Simulation summary

Within PET-MAD-S 1.6 (machine-learned potential), cubic BaF2 (relaxed from C2/m) is found to have an energy relative to the fluorite structure of 0.790 meV/atom.
monoclinic GaNi4Nb (space group C2/m) (ε_biax = -1% in the (010) plane) was studied in GGA-PBEsol, where its volume equals 12 Å³/atom.
anatase TiO2 (space group I41/amd) was studied in CHGNet 0.3.0 (machine-learned potential), where its volume equals 12 Å³/atom. In the lab, it shows a volume of 11.35 Å³/atom (298 K, diffraction).
Within HISS+SOC, tetragonal Ga4PtRu2 (space group I4/mmm) is found to have a calculated band gap of 0.0 eV.
Within PET-OMAD-S (machine-learned potential), rhombohedral BeCd3S2Te2 (space group R3m) is found to have a shear modulus (Hill average) of 17.69 GPa, a Young's modulus (Hill average) of 47.69 GPa, an elastic constant C11 of 76.30 GPa, an elastic constant C12 of 37.68 GPa, an elastic constant C13 of 36.40 GPa and an elastic constant C33 of 100.7 GPa.
orthorhombic PbSn2SiO8 (space group Imm2) was studied in DFT-LDA, where its calculated band gap equals 0.5 eV.
cubic In3ScN4 (space group P-43m) was studied in DFT-LDA (remark: without LO-TO splitting), where its highest zone-center phonon frequency equals 624 cm-1.
Within GGA-PBEsol, Cs2Y2CaMgSe6 (space group Amm2) is found to have a lowest optical phonon at the zone centre (negative if imaginary) of 21.67 cm⁻¹, a mean electronic relative permittivity of 5.150 and a long-wavelength refractive index (mean over directions) of 2.269.
tetragonal VCo2Si2 (space group I4/mmm) was studied in HSE, where its lowest optical phonon at the zone centre (negative if imaginary) equals 128.2 cm⁻¹.
Within WC, tetragonal TaGe2 (space group P4/nmm) is found to have a formation energy of -0.2 eV/atom.
trigonal In2Zn2SrBa (space group P-3m1) was studied in HSE, where its bulk modulus equals 34 GPa.
Within rVV10, Pb2CdO2ICl (space group Cm) is found to have a bulk modulus of 31 GPa.
rhombohedral SnBaNa2Cl6 (space group R3) was studied in r²SCAN (remark: without LO-TO splitting), where its highest zone-center phonon frequency equals 213 cm-1.
trigonal SnSi5 (space group P3m1) (ε_biax = +3% in the (0001) plane) was studied in HSE, where its calculated smallest direct gap equals 0.821 eV, its energy relative to the unstrained cell equals 22.81 meV/atom and its mean in-plane stress, positive in tension equals 5.214 GPa.
Within PET-OMAD-S (machine-learned potential), trigonal PbK2Se2 (space group P-3m1) is found to have a shear modulus (Hill average) of 9.54 GPa, a Young's modulus (Hill average) of 25.34 GPa, an elastic constant C11 of 42.76 GPa, an elastic constant C12 of 20.23 GPa, an elastic constant C13 of 21.35 GPa and an elastic constant C33 of 23.28 GPa.
Mg2Cd2Hg2TeS5 (space group C2) (-3% uniaxial strain along [010]) was studied in MACE-MPA-0 (machine-learned potential), where its lowest optical phonon at the zone centre (negative if imaginary) equals 14.51 cm⁻¹.